Crystal	Space group	System	Method	Remark	Result	measured
ordered Hf0.5Zr0.5O2	No. 65	+3% (001) biaxial strain	DFT-LDA	-	calculated electronic band gap 3.36 eV	-
W2MoO9	Cmmm	+1.6% biaxial strain in the (001) plane, other dimensions held	PET-OMAD-S (machine-learned potential)	-	strain energy 10.35 meV atom⁻¹; average in-plane stress (tensile positive) 6.708 GPa	-
HfNbNO3	No. 4	-	MACE-MPA-0 (machine-learned potential)	-	atomic volume 11.6 A^3/atom	-
PbSiGe2	No. 115	-0.5% (001) biaxial strain	r²SCAN	-	density of electronic states g(E) within roughly 0.2 eV on either side of the Fermi level 0.060 states/eV per atom; strain energy 0.492 meV atom⁻¹; average in-plane stress (tensile positive) -0.522 GPa	-
ordered CoGe0.25Si0.75	No. 4	+0.5% [001] uniaxial strain	PET-OMat-S (machine-learned potential)	-	strain energy 0.225 meV atom⁻¹; uniaxial tensile stress (negative in compression) 1.287 GPa	-
half-Heusler LiInSn	No. 216	-	GGA-PBE	-	atomic volume 26.8 A^3/atom	volume 24.80 Å³/atom (diffraction)
alpha-MnSO4	-	ferromagnetic	GGA-PBEsol	-	largest single-site spin moment (m_max) 4.093 μ_B	MnSO4 (orthorhombic, Cmcm): ordered moment 4.8 μB (for Mn, 4.2 K)
ordered InP0.5As0.25Sb0.25	No. 115	+1.5% (001) biaxial strain	PW91	-	atomic volume 29.7 A^3/atom	-
ordered Sn0.2Si0.8C	No. 119	-0.75% (001) biaxial strain	PBE0	-	calculated electronic band gap 2.57 eV	-
Co2AgCu2	No. 166	+2.4% (0001) biaxial strain	PET-OMat-S (machine-learned potential)	-	atomic volume 13.1 A^3/atom	-
MgPbO2	No. 99	-	PBE+D3(BJ)	-	ρ 6.521 g/cc; nearest-neighbor distance averaged over all atoms 2.105 Å; lattice parameter a 3.998 Å; unit-cell parameter c 4.199 Å; mean distance d_avg of the 4 nearest atoms from the Pb site 2.351 Å	-
La2CuAl	P4/mmm	-1.5% uniaxial strain along [001]	PET-OMAD-S (machine-learned potential)	doubtful: it relaxed to a cell whose proportions differ from the given one's by over 8%	strain energy 0.442 meV atom⁻¹; uniaxial tensile stress (negative in compression) -0.404 GPa	-
AgInOS	P3m1	at 2 GPa	GGA-PBEsol	-	density of electronic states g(E) within roughly 0.2 eV on either side of the Fermi level 0.397 states/eV per atom; average Fermi velocity 2.930 10⁵ m/s	-
AgAlSeS	No. 24	-	PBEsol+D3	without LO-TO splitting	highest optical phonon frequency at Γ 451 1/cm	-
ordered AsBrCl0.5I1.5	-	two-dimensional (2D) nanosheet	MS2	doubtful	E_vac − E_VBM 6.63 eV	-
ordered Sn0.5Si0.5O2	No. 65	-0.5% [001] uniaxial strain	GGA-PBEsol	-	strain energy 0.312 meV atom⁻¹; uniaxial tensile stress (negative in compression) -1.884 GPa	-
FeNi	No. 59	at the lattice parameters of PdNi	GGA-PBEsol	-	density of electronic states g(E) within roughly 0.2 eV on either side of the Fermi level 1.036 states/eV per atom; spin polarization P close to the Fermi level -68.35 %; largest single-site spin moment (m_max) 2.768 μ_B; unscreened plasma energy averaged over polarisation directions 5.573 eV; direction-averaged resistivity scaling figure of merit (ρ_0λ) 8.043 10⁻¹⁶ Ω m²	unstrained Fe0.5Ni0.5 (alloy, Fm-3m): ordered moment 2.54 μB (single crystal, for Fe, 300 K, disordered, neutron scattering)
Ga3Al3Sb4As2	Pmm2	-	r²SCAN	-	calculated electronic band gap 0.44 eV	-
ordered Ge0.1Si0.9	No. 119	-1.6% [100] uniaxial strain	GGA-PBEsol	-	atomic volume 20.1 A^3/atom	-
SiSn	Imm2	-	r²SCAN	without LO-TO splitting	highest optical phonon frequency at Γ 433 1/cm	-
VCr3Si4	No. 146	-	DFT-LDA	-	atomic volume 11.8 A^3/atom	-
TaPb2CGe2	No. 156	-	GGA-PBEsol	-	atomic volume 21.8 A^3/atom	-
Pb3CdTe4	Imma	-	DFT-LDA	-	atomic volume 30.7 A^3/atom	-
ordered MoS0.5SeTe0.5	No. 8	at 2 gigapascals	PBE+D3(BJ)	-	longest Mo–neighbour distance in the first coordination sphere 2.697 Å; volumetric change -3.426 %	-